Simulation summary

Crystal & Symmetry & System & Functional & Remark & Result & expt. \\
\hline
RaAgSF & P4/nmm & +3% strain applied along the [001] axis & hybrid DFT (HSE06) & - & computed lowest direct bandgap 2.233 eV; harmonic mean of the directional hole effective masses 0.810 m0; strain energy 2.659 meV/atom; σ$_{uniaxial}$ (tensile > 0) 1.324 GPa & - \\
Al4SnGeTe2 & I-4 & - & hybrid DFT (HSE06) & - & computed lowest direct bandgap 1.529 eV; harmonic mean of the directional hole effective masses 0.224 m0 & - \\
SrCu2O2 & I41/amd & +1% biaxial strain in the (100) plane & DFT-PBEsol & - & computed lowest direct bandgap 1.744 eV & SrCu2O2 (I41/amd): band gap = 3.2 eV (p-type) \\
KBi$_2$NbSe$_6$ & C2/m & - & LC-ωPBE & doubtful & computed lowest direct bandgap 5.106 eV & - \\
RbSeO$_2$F & P2$_1$/m & - & WC & - & computed lowest direct bandgap 3.756 eV & - \\
tetragonal perovskite KNbO$_3$ & - & +2% (110) biaxial strain, out-of-plane dimension fixed & DD-RSH-CAM & - & computed lowest direct bandgap 4.662 eV & - \\
MgLi$_2$SnS$_4$ & P$\bar{4}$2m & - & GW (G₀W₀@r2SCAN) & - & computed lowest direct bandgap 3.756 eV & - \\
Ga$_2$Al$_4$P$_5$As & P3m1 & -4.5% (0001) biaxial strain, out-of-plane dimension fixed & DFT (r2SCAN) & - & computed lowest direct bandgap 2.375 eV & - \\
HSbSe2 & C2/m & - & ωB97X & - & computed lowest direct bandgap 5.907 eV; median of the energy distribution of optical transitions 8.714 eV & - \\
CuInTe2 & I-42d & - & hybrid DFT (HSE06) & - & computed lowest direct bandgap 1.030 eV & band gap = 0.95 eV (chalcopyrite, 298 K) \\
MgCePd$_2$P$_2$ & P$\bar{3}$m1 & - & hybrid DFT (HSE06) & - & computed lowest direct bandgap 0.686 eV; harmonic mean of the directional hole effective masses 0.916 m0 & - \\
Mg$_3$ZnSe$_3$Te & Pmm2 & - & DFT-PBEsol & - & computed lowest direct bandgap 1.548 eV & - \\
CoRh3Sb4S4 & R3 & on the lattice of CoRh3As4S4 & TASK & - & computed lowest direct bandgap 1.387 eV & - \\
LiCuBi$_2$Se$_4$ & P2/m & - & hybrid DFT (HSE06) & - & computed lowest direct bandgap 1.126 eV & - \\
C$_6$H$_8$O$_5$ & P2/c & external pressure of 2 GPa & HSE06+D3 & - & computed lowest direct bandgap 4.286 eV & - \\
CsRbLa$_2$O$_4$ & P$\bar{6}$m2 & -3% [1$\bar{1}$00] uniaxial strain, lateral dimensions fixed & hybrid DFT (HSE06) & - & computed lowest direct bandgap 4.409 eV; median of the energy distribution of optical transitions 10.74 eV; strain energy 9.991 meV/atom; σ$_{uniaxial}$ (tensile > 0) -5.072 GPa & - \\
C$_{18}$H$_{10}$Cl$_2$O$_2$S$_2$ & P$\bar{1}$ & - & rVV10 & - & computed lowest direct bandgap 1.242 eV & optical gap = 2.08 eV (295 K, optical spectroscopy) \\
Na$_2$YLaO$_4$ & P2/m & - & DD-PBE0 & - & computed lowest direct bandgap 6.574 eV & - \\
S & C2/c & under +4.5% shear between [010] and [001] & DD-RSH-CAM & - & computed lowest direct bandgap 3.526 eV & - \\
C$_3$H$_9$In & P4$_2$/n & external pressure of 4.5 GPa & HSE06+D3(BJ) & - & computed lowest direct bandgap 5.222 eV; harmonic mean of the directional hole effective masses 1.210 m0 & - \\
B$_3$P$_2$As & Pmm2 & external pressure of 16 GPa & GW (G₀W₀@PBE) & - & computed lowest direct bandgap 1.677 eV & - \\
Cd$_2$ZnWO$_6$ & P2$_1$/c & under +3% shear between [001] and [010] & hybrid DFT (HSE06) & - & computed lowest direct bandgap 3.986 eV; strain energy 1.996 meV/atom; shear component of the stress tensor 1.838 GPa & - \\
K4HF3 & Pm-3m & - & hybrid DFT (HSE06) & - & computed lowest direct bandgap 6.164 eV & - \\
Hf2ZrSe4Te2 & P-3m1 & +1.5% biaxial strain in the (0001) plane, other dimensions held & HSE03 & doubtful: the smearing may have much effect on the result & computed lowest direct bandgap 0.679 eV & - \\